First-principles data

Q: What does r2SCAN meta-GGA give for Ca2LaF7 [No. 139]?
A: The density is 4.52 g/cm³, the energy above competing phases is 50 meV/atom and the cohesive energy is 5.73 eV/atom.

Task: estimate the optB86b-vdW result for Ba3Sc2O5Cl2 [No. 139].
Answer: net magnetic moment 0.00 μB per atom

Q: What does DFT (PBE) give for KNaMgTe2 [Pbcm]?
A: The computed band gap is 2.18 eV.

Q: What does r2SCAN meta-GGA give for YNi [No. 221]?
A: The density is 6.41 g/cm³, the cohesive energy is 4.70 eV/atom and the states at Fermi level is 0.65 per eV per atom.

Task: estimate the r2SCAN meta-GGA result for LiPO3 [Pbcn].
Answer: net magnetic moment 0.00 μB per atom

Task: estimate the r2SCAN+rVV10 result for Au3ScCl6 [No. 12].
Answer: density 5.93 g/cm³, energy above competing phases 57 meV/atom and cohesive energy 3.49 eV/atom

Q: What does r2SCAN meta-GGA give for LaPdAs [No. 109]?
A: The net magnetic moment is 0.00 μB per atom.

Task: estimate the DFT (PBE) result for Gd2Be2O5 [Cc].
Answer: volume 10.8 Å³ per atom

Task: estimate the r2SCAN meta-GGA result for LiMgVO4 [No. 63].
Answer: volume 10.7 Å³ per atom
As measured, it has a volume of 10.80 Å³/atom (293 K, diffraction).

Q: What does r2SCAN+rVV10 give for β-silver gallate?
A: The density is 6.49 g/cm³, the energy above competing phases is 110 meV/atom and the cohesive energy is 4.33 eV/atom.

Q: What does PBEsol+DMFT at 600 K, paramagnetic give for inverse spinel Mn2FeO4 [No. 74] (double counting: following, kelvin: 600)?
A: The paramagnet's gap by DMFT is 2.0 eV, the paramagnet's largest lasting local moment along one axis by DMFT is 4.8 μB and the largest instantaneous local moment along one axis by DMFT is 4.80 μB.

Task: estimate the HSE06 hybrid DFT result for silver tetraiodobismuthate (AgBiI4) [No. 10].
Answer: computed band gap 2.06 eV
When AgBiI4 (rudorffite, hexagonal setting, R-3m) is measured, the band gap is 1.72 eV (powder, UV-vis diffuse reflectance).

Q: What does r2SCAN meta-GGA give for CuZrTi2S6 [No. 148]?
A: The volume is 18.7 Å³ per atom.

Q: What does r2SCAN+rVV10 give for Ba2SmInSe5 [No. 36] (remark: 4f moments left out)?
A: The net magnetic moment is 0.00 μB per atom.

Q: What does r2SCAN+rVV10 give for Ba2YInS5 [No. 36]?
A: The volume is 26.5 Å³ per atom.

Task: estimate the r2SCAN meta-GGA result for La2Ir2Zn [No. 127].
Answer: density 10.66 g/cm³, energy above competing phases 158 meV/atom, cohesive energy 5.28 eV/atom and states at Fermi level 0.25 per eV per atom